ordered Sc3Hf0.5Zr0.5O (space group Cm) by MACE-MPA-0 (machine-learned potential) => Voigt–Reuss–Hill shear modulus 47.29 GPa, modulus of elasticity (Hill average) 121.1 GPa, isotropic Poisson ratio (VRH) 0.281, polycrystalline longitudinal elastic wave velocity v_l 5.586 km/s, transverse wave speed c_T in a polycrystalline solid 3.084 km/s, Θ_D (elastic) 382.8 K
CsMg4P2Sb (space group P4/mmm) by MACE-MPA-0+D3(BJ) (machine-learned potential) => Voigt–Reuss–Hill shear modulus 19.96 GPa, modulus of elasticity (Hill average) 48.64 GPa, elastic stiffness c11 69.00 GPa, elastic stiffness c12 11.22 GPa, elastic stiffness c13 13.16 GPa, elastic stiffness c33 48.84 GPa
Hf2FeIr (space group P4/mmm) by MACE-MPA-0 (machine-learned potential) => Voigt–Reuss–Hill shear modulus 56.12 GPa, modulus of elasticity (Hill average) 150.3 GPa, elastic stiffness c11 238.5 GPa, elastic stiffness c12 92.01 GPa, elastic stiffness c13 130.4 GPa, elastic stiffness c33 217.6 GPa
Cu2LaLuO4 (space group P-3m1) by SevenNet-l3i5 (machine-learned potential) => Voigt–Reuss–Hill shear modulus 26.42 GPa, modulus of elasticity (Hill average) 73.18 GPa, elastic stiffness c11 140.4 GPa, elastic stiffness c12 61.96 GPa, elastic stiffness c13 86.22 GPa, elastic stiffness c33 259.2 GPa
C5Si3W2 (space group Imm2) by MACE-MPA-0 (machine-learned potential) => Voigt–Reuss–Hill shear modulus 78.67 GPa, modulus of elasticity (Hill average) 208.4 GPa, isotropic Poisson ratio (VRH) 0.324, polycrystalline longitudinal elastic wave velocity v_l 6.416 km/s, transverse wave speed c_T in a polycrystalline solid 3.272 km/s, Θ_D (elastic) 482.6 K
Co3GeRuSi3 (space group R3) by PET-OMat-S (machine-learned potential) => Voigt–Reuss–Hill shear modulus 94.30 GPa, modulus of elasticity (Hill average) 243.9 GPa, elastic stiffness c11 316.6 GPa, elastic stiffness c12 129.6 GPa, elastic stiffness c13 133.2 GPa, elastic stiffness c33 345.3 GPa
alpha-uranium by MACE-MPA-0 (machine-learned potential) => Voigt–Reuss–Hill shear modulus 81.33 GPa, modulus of elasticity (Hill average) 218.8 GPa, isotropic Poisson ratio (VRH) 0.345, polycrystalline longitudinal elastic wave velocity v_l 4.122 km/s, transverse wave speed c_T in a polycrystalline solid 2.006 km/s, Θ_D (elastic) 249.1 K [expt.: shear modulus 84.4 GPa (single crystal, 300 K, isotropic average of measured single-crystal elastic constants), Young's modulus 208 GPa (orthorhombic, 298 K), Poisson's ratio 0.25, longitudinal speed of sound 3370 m/s, or 3.37 km/s (293 K), transverse speed of sound 1940 m/s (α), Debye temperature 300 K (orthorhombic (α), 298 K, calorimetric)]
AlPtTcTi (space group F-43m) by DFT-r2SCAN => Voigt–Reuss–Hill shear modulus 126.3 GPa, modulus of elasticity (Hill average) 318.7 GPa, elastic stiffness c11 400.0 GPa, elastic stiffness c12 135.0 GPa, elastic stiffness c44 122.2 GPa
Sr2AgCd (space group P21/m) by PET-OMat-S (machine-learned potential) => Voigt–Reuss–Hill shear modulus 10.57 GPa, modulus of elasticity (Hill average) 27.69 GPa, isotropic Poisson ratio (VRH) 0.309, polycrystalline longitudinal elastic wave velocity v_l 2.823 km/s, transverse wave speed c_T in a polycrystalline solid 1.484 km/s, Θ_D (elastic) 152.2 K
CaCu4MgSb4Sr2 (space group C2/m) by PET-OMat-S (machine-learned potential) => Voigt–Reuss–Hill shear modulus 24.27 GPa, modulus of elasticity (Hill average) 62.01 GPa, isotropic Poisson ratio (VRH) 0.278, polycrystalline longitudinal elastic wave velocity v_l 3.717 km/s, transverse wave speed c_T in a polycrystalline solid 2.062 km/s, Θ_D (elastic) 237.8 K
Co2Fe3Mn6Ni (space group Cc) by MACE-MPA-0 (machine-learned potential) => Voigt–Reuss–Hill shear modulus 101.2 GPa, modulus of elasticity (Hill average) 255.4 GPa, highest Gamma-point phonon wavenumber of the calculated cell 250.3 cm^-1, total energy with respect to the Cm configuration with 67% unlike-atom pairs 0.574 meV/atom, isotropic Poisson ratio (VRH) 0.262, polycrystalline longitudinal elastic wave velocity v_l 5.988 km/s
CaMnSb2 (space group P4/nmm) by DFT-PBEsol => Voigt–Reuss–Hill shear modulus 12.73 GPa, modulus of elasticity (Hill average) 35.02 GPa, maximum local spin moment 3.439 μ_B, isotropic Poisson ratio (VRH) 0.376
CCdHfNb (space group P2/m) by MACE-MPA-0 (machine-learned potential) => Voigt–Reuss–Hill shear modulus 58.39 GPa, modulus of elasticity (Hill average) 150.7 GPa, isotropic Poisson ratio (VRH) 0.291, polycrystalline longitudinal elastic wave velocity v_l 4.527 km/s, transverse wave speed c_T in a polycrystalline solid 2.459 km/s, Θ_D (elastic) 317.6 K
C13H9BrN2O2Se (space group P2_1/c) by rVV10 => Voigt–Reuss–Hill shear modulus 4.86 GPa, modulus of elasticity (Hill average) 13.13 GPa, isotropic Poisson ratio (VRH) 0.352
Mo8V (space group I4/mmm) by PET-OMAD-S (machine-learned potential) => Voigt–Reuss–Hill shear modulus 90.17 GPa, modulus of elasticity (Hill average) 241.6 GPa, elastic stiffness c11 417.4 GPa, elastic stiffness c12 167.1 GPa, elastic stiffness c13 166.7 GPa, elastic stiffness c33 421.1 GPa
rosiaite-type NiSb2O6 (space group P-31m) by DFT-r2SCAN => Voigt–Reuss–Hill shear modulus 73.46 GPa, modulus of elasticity (Hill average) 189.7 GPa, elastic stiffness c11 328.5 GPa, elastic stiffness c12 154.8 GPa, elastic stiffness c13 79.58 GPa, elastic stiffness c33 176.8 GPa
Cu2MoTe4 (space group I-42m) by rev-vdW-DF2 => Voigt–Reuss–Hill shear modulus 17.67 GPa, modulus of elasticity (Hill average) 43.47 GPa, elastic stiffness c11 66.08 GPa, elastic stiffness c12 13.96 GPa, elastic stiffness c13 13.77 GPa
MnRu5Si4 (space group P4/mmm) by SevenNet-0 (machine-learned potential) (remark: not the ground state) => Voigt–Reuss–Hill shear modulus 62.38 GPa, modulus of elasticity (Hill average) 173.2 GPa, elastic stiffness c11 345.0 GPa, elastic stiffness c12 203.9 GPa, elastic stiffness c13 221.3 GPa, elastic stiffness c33 352.1 GPa
Cu4GeTe5 (space group R-3m) by DFT-r2SCAN => Voigt–Reuss–Hill shear modulus 31.33 GPa, modulus of elasticity (Hill average) 82.16 GPa, elastic stiffness c11 112.1 GPa, elastic stiffness c12 49.86 GPa, elastic stiffness c13 55.90 GPa, elastic stiffness c33 105.8 GPa
Ca2Sb2Zn (space group C2/m) by SevenNet-l3i5 (machine-learned potential) => Voigt–Reuss–Hill shear modulus 12.33 GPa, modulus of elasticity (Hill average) 33.23 GPa, isotropic Poisson ratio (VRH) 0.347, polycrystalline longitudinal elastic wave velocity v_l 3.356 km/s, transverse wave speed c_T in a polycrystalline solid 1.625 km/s, Θ_D (elastic) 179.8 K
Be4FeGe (space group F-43m) by MACE-MPA-0 (machine-learned potential) => Voigt–Reuss–Hill shear modulus 99.22 GPa, modulus of elasticity (Hill average) 254.9 GPa, elastic stiffness c11 353.1 GPa, elastic stiffness c12 119.4 GPa, elastic stiffness c44 88.94 GPa, isotropic Poisson ratio (VRH) 0.285
Fe2NiPd (space group P4/nmm) by DFT-PBEsol => Voigt–Reuss–Hill shear modulus 70.67 GPa, modulus of elasticity (Hill average) 190.0 GPa, elastic stiffness c11 364.9 GPa, elastic stiffness c12 78.79 GPa, elastic stiffness c13 165.8 GPa, elastic stiffness c33 281.9 GPa
Fe2GeZr (space group Fm-3m) by DFT (LDA) => Voigt–Reuss–Hill shear modulus 109.3 GPa, modulus of elasticity (Hill average) 282.4 GPa, elastic stiffness c11 388.3 GPa, elastic stiffness c12 144.3 GPa, elastic stiffness c44 101.6 GPa, isotropic Poisson ratio (VRH) 0.291
AlAsP2Sb2 (space group I4/mmm) by DFT-r2SCAN => Voigt–Reuss–Hill shear modulus 57.83 GPa, modulus of elasticity (Hill average) 141.2 GPa, elastic stiffness c11 162.3 GPa, elastic stiffness c12 75.06 GPa, elastic stiffness c13 19.54 GPa, elastic stiffness c33 207.6 GPa